Computed values

MACE-MPA-0 (machine-learned potential) run on D023 MnPd3 (space group No. 139) (remark: not the ground state) finished: volume = 15.4 Å³ per atom [measured: volume 14.83 Å³/atom (diffraction)]
HSE06 run on CsNaS2Zn (space group No. 15), uniaxial strain ε = +1.5% along [100] finished: lattice constant a = 7.970 Å, lattice constant b = 12.12 Å, lattice constant c = 6.477 Å, density = 3.536 g/cm³, mean distance to the nearest neighbour = 2.682 Å, shortest distance from S to its first shell of neighbours = 2.375 Å